TiAuZnAl (space group Pmmm)
functional: r2SCAN
mean atomic volume: 16 Å3/atom

Ir2GaAl (space group P4/mmm)
functional: PET-OMAD-S (machine-learned potential)
mean atomic volume: 14 Å3/atom

Cu2O (space group Pn-3m), -1.5% biaxial strain parallel to (111)
functional: PET-MAD-S 1.6 (machine-learned potential)
mean atomic volume: 13 Å3/atom
experiment: unstrained Cu2O (Pn-3m): volume 12.96 Å³/atom (diffraction)

Mn2B2Si (space group Cmmm), -2.4% biaxial strain parallel to (001)
functional: PBEsol
mean atomic volume: 8 Å3/atom

alpha-BeSO4, under an applied pressure of 4.5 GPa
functional: PET-MAD-S 1.6 (machine-learned potential)
mean atomic volume: 10 Å3/atom
experiment: BeSO4 (I-4) at ambient pressure: volume 11.59 Å³/atom (diffraction)

Ba4PBiO (space group I4mm)
functional: r2SCAN
mean atomic volume: 35 Å3/atom

GeSiO4 (space group Cmmm), -1% biaxial strain parallel to (001)
functional: r2SCAN
mean atomic volume: 8 Å3/atom

Cu4Ni6LuLa (space group P6/mmm)
functional: HSE06
mean atomic volume: 14 Å3/atom

Zn3Be2S2Se3 (space group R3m)
functional: r2SCAN50
mean atomic volume: 19 Å3/atom

RuAsP (space group Pmn2_1)
functional: BEEF-vdW
mean atomic volume: 16 Å3/atom

Sn3NbS8 (space group P-3m1), under an applied pressure of 2 GPa
functional: r2SCAN+D3(BJ)
mean atomic volume: 21 Å3/atom

InAlWO6 (space group P-31c)
functional: PBEsol
mean atomic volume: 11 Å3/atom

SnSrO3 (space group R-3c)
functional: r2SCAN
mean atomic volume: 13 Å3/atom
experiment: SnSrO3 (Pnma): volume 13.13 Å³/atom (diffraction)

TlAlSb2 (space group I-42d)
functional: r2SCAN
mean atomic volume: 33 Å3/atom

Cd4SSe3 (space group P-4m2)
functional: PET-OMAD-S (machine-learned potential)
mean atomic volume: 27 Å3/atom

tetragonal PtS
functional: PBEsol0+SOC
mean atomic volume: 18 Å3/atom
experiment: volume 18.36 Å³/atom (diffraction)